First-principles data

Compound; Symmetry; System; observed; Functional; Remark; Result
W2MoReS8; Cm, monoclinic; biaxial ε∥ = +1%, (100) plane; -; PBE+D3(BJ); -; cell volume per atom 17.5 Å^3/atom
PbGe2C3; P3m1; -; -; GGA-PBE; -; cell volume per atom 14.6 Å^3/atom
TiO2-II; -; ε_[001] = +0.5%, uniaxial; -; GGA-PBEsol; -; min. optical phonon freq. at Γ (imag. as negative) 143.7 cm^-1
Lu2GdNi6Al9; P6/mmm, hexagonal; -; -; PBE+U; -; net magnetization 0.40 μB/atom
Ba2ZrPbO6; P4/mmm, tetragonal; ε_[001] = +1%, uniaxial; -; GGA-PBEsol; -; calculated band gap Eg 0.48 eV
ScCo3C; Pm-3m; -; -; GGA-PBE; -; cell volume per atom 11.0 Å^3/atom
rock-salt SnTe; Fm-3m, cubic; -; volume 31.11 Å³/atom (diffraction); DFT-LDA; -; cell volume per atom 30.5 Å^3/atom
Ge2SSe; P21/m; -2.4% uniaxial strain along [100], other dimensions held; -; GLLB-SC; doubtful; harmonic average of the effective mass of holes over crystal directions 0.430 m0